Simulation summary

cubic SrTiO3 (space group Pm-3m) by r2SCAN+U+rVV10 -> theoretical E_g 2.44 eV [observed: band gap = 3.2 eV (powder, photoelectrochemical photocurrent spectrum)]
orthorhombic La₂W₂O₉ (space group Pbcn) by HSE06 hybrid DFT -> theoretical E_g 3.55 eV
Ti13Ir8Sn3O3 (space group R-3m) by r2SCAN meta-GGA -> theoretical E_g 0.00 eV
rhombohedral Ga(NO₂)₃ (space group R3̄c) by G0W0 with spin-orbit coupling -> theoretical E_g 7.13 eV
orthorhombic Ru(N₂)₂(CN)₂ (space group Fmm2) by HSE06 hybrid DFT -> theoretical E_g 3.41 eV
Ag3BeAlSi4O12 (space group Cc) by HSE06 hybrid DFT -> theoretical E_g 3.50 eV
triclinic ordered Hf₀.₅Zr₀.₅O₂ (space group P1̄) by HSE06 hybrid DFT -> theoretical E_g 5.37 eV
orthorhombic Ge₄Se₇F₂ (space group C222₁) by HSE06 hybrid DFT -> theoretical E_g 2.58 eV
Bi2SeS2 (space group Pnma) by HSE06 hybrid DFT -> theoretical E_g 1.79 eV
rhombohedral NaYZr₂N₄ (space group R3̄m) by DFT (PBEsol) -> theoretical E_g 1.38 eV
monoclinic Tl₂ZrS₃ (space group P2₁/m) by HSE06 hybrid DFT -> theoretical E_g 1.43 eV
trigonal CdSnI₄ (space group P3̄m1) by G0W0 with spin-orbit coupling -> theoretical E_g 2.72 eV
tetragonal strontium hafnate (space group I4/mcm) by HSE06 hybrid DFT -> theoretical E_g 5.72 eV [observed: SrHfO3 (cubic perovskite, Pm-3m): band gap = 6.1 eV]
orthorhombic BiCuS₂ (space group Pnma) by HSE06 hybrid DFT -> theoretical E_g 1.24 eV [observed: band gap = 1.65 eV]
cubic thallium magnesium fluoride (TlMgF₃) (space group Fd3̄m) by HSE06 hybrid DFT -> theoretical E_g 1.56 eV
rhombohedral Sr₃Mn₂O₈ (space group R3̄m) by r2SCAN+rVV10 -> theoretical E_g 1.96 eV